Calculated properties

Formula & Symmetry & System & Method & Remark & Bulk modulus [GPa] & lab value \\
\hline
barium scandium nitride (Ba$_{2}$ScN$_{4}$) & I4/mmm & - & SevenNet-l3i5 (machine-learned potential) & - & 61 & - \\
Sc4InSnC2 & P-6m2 & - & DFT-HSE06 & - & 97 & - \\
Ga4AlAsSb4 & Imm2 & - & PET-OMat-S (machine-learned potential) & - & 47 & - \\
Cl & P2$_{1}$/c & - & SevenNet-l3i5+D3(BJ) (machine-learned potential) & doubtful: it relaxed to a cell whose proportions differ from the given one's by over 8% & 6 & Cl2 (solid, Cmce): bulk modulus = 14.2 GPa \\
intermetallic Li$_{3}$PdGa$_{3}$Sn$_{2}$ & P$\bar{6}$2m & - & PET-MAD-S 1.6 (machine-learned potential) & - & 51 & - \\
intermetallic ScTiRh$_{2}$ & P4/mmm & - & PET-OMat-S (machine-learned potential) & - & 148 & - \\
AgCu3Au3 & I4mm & - & EAM (force field) & - & 135 & - \\
hafnium titanium carbide (HfTi$_{2}$C$_{4}$) & Immm & - & DFT-r2SCAN & - & 258 & - \\
Li$_{2}$CaGeSe$_{4}$ & I$\bar{4}$2m & - & DFT-r2SCAN & - & 38 & - \\
hexagonal close-packed Ni & - & - & DFT-PBEsol & - & 227 & Ni (Fm-3m): bulk modulus = 186 GPa \\
intermetallic CoNiAgCu & Pmm2 & - & DFT-r2SCAN & - & 153 & - \\
intermetallic Nb$_{5}$Pd$_{2}$ & I4/mmm & - & DFT-PBEsol & - & 195 & - \\
intermetallic EuZn & Pnma & - & PET-OMat-S (machine-learned potential) & - & 28 & - \\
Pb$_{2}$Nd$_{2}$ZnW$_{2}$O$_{12}$ & R$\bar{3}$ & - & MACE-MPA-0+D3(BJ) (machine-learned potential) & - & 120 & - \\
MgTi2Pt9 & P4/mmm & - & EAM (force field) & - & 210 & - \\
Hg3Mg5S7Se & P3m1 & - & PET-MAD-S 1.6 (machine-learned potential) & - & 55 & - \\
thallium palladium fluoride (TlPdF$_{3}$) & Pm$\bar{3}$m & - & DFT-r2SCAN & - & 85 & - \\
intermetallic Y$_{4}$PdAu$_{2}$Zn & R$\bar{3}$m & in the Y$_{4}$PdCu$_{2}$Zn lattice & MACE-MPA-0 (machine-learned potential) & - & 95 & - \\
potassium scandium thallium bromide (K$_{2}$ScTlBr$_{6}$) & R3 & - & PET-MAD-S 1.6+D3(BJ) (machine-learned potential) & - & 15 & - \\
intermetallic Nb$_{3}$TaRu$_{4}$ & P4/mmm & - & DFT-PBEsol & - & 249 & - \\
intermetallic YRu & Pm$\bar{3}$m & - & DFT-r2SCAN & - & 118 & - \\
Sr$_{2}$CdZnO$_{2}$Te$_{2}$ & P3m1 & - & DFT-r2SCAN & - & 50 & - \\
MnCoNbSi2 & I-4m2 & - & DFT-r2SCAN & not the ground state; doubtful & 173 & - \\
orthorhombic Cd$_{2}$SnO$_{4}$ & - & - & SevenNet-l3i5 (machine-learned potential) & - & 134 & - \\